Computed values

According to vdW-DF3-opt1, hcp aluminium (P6_3/mmc, no. 194) (remark: without LO-TO splitting) has a highest zone-center phonon of 304 cm-1. At the HSE06 level, Ni6SnTa (P4/mmm, no. 123) shows a theoretical band gap of 0.00 eV. According to PBEsol, Mn2Bi (P4/nmm) (remark: not the ground state; without LO-TO splitting) has a highest zone-center phonon of 229 cm-1. At the r2SCAN level, F6SnZr (Fm-3m, no. 225) shows a volume of 21.5 Å³/atom. When F6SnZr (P2/c) is measured, the volume is 13.83 Å³/atom (295 K, diffraction).